Calculated properties

PBEsol+DMFT gives Ag2Co5Cu [Cmmm] a largest lasting moment of a d shell in the paramagnet of 1.240 μB, a largest instantaneous moment of a d shell of 1.725 μB and a mass enhancement of the quasiparticles of 3.649.
GAM gives MnFe5PtPd [Amm2] (remark: doubtful: it relaxed to a cell whose proportions differ from the given one's by over 8%) a volume of 13.8 Å³/atom.
DFT-HSE06 predicts that La2NiAl4Ge2 [I4/mmm] (remark: doubtful: it includes the strain energy of another functional's geometry) has a formation energy of -0.71 eV/atom.
DFT-PBEsol gives RuCo2Ni [Cm] ([100]–[010] shear strain: +0.75%) a density of states within about 0.2 eV of the Fermi level of 1.466 states/eV per atom, a mean Fermi velocity of 2.412 10⁵ m/s, a spin polarisation near the Fermi level of -7.22 %, a largest spin moment on one atom of 1.275 μB, an energy relative to the unstrained cell of 0.203 meV/atom and a shear stress of 0.788 GPa.
In experiments on C13H16Ru (P-1) at ambient pressure, the volume is 8.54 Å³/atom (100 K, diffraction). SCAN+rVV10 gives C13H16Ru [P-1] (at 8 gigapascals) a volume of 6.5 Å³/atom.
DFT-r2SCAN gives In3Al2BP6 [P3m1] (at 6 GPa) a change in volume of -6.318 %.
PET-OMat-S (machine-learned potential) gives Mo3Se2S2 [C2/m] a shear modulus (Hill average) of 70.34 GPa, a Young's modulus (Hill average) of 172.4 GPa, a Poisson's ratio (Hill average) of 0.225, a longitudinal speed of sound in a polycrystal of 5.384 km/s, a transverse speed of sound in a polycrystal of 3.206 km/s and an elastic Debye temperature of 405.7 K.
PET-MAD-S 1.6 (machine-learned potential) gives SnGe6Se3S2Te2 [Imm2] (at 2 GPa) a volume of 23.5 Å³/atom.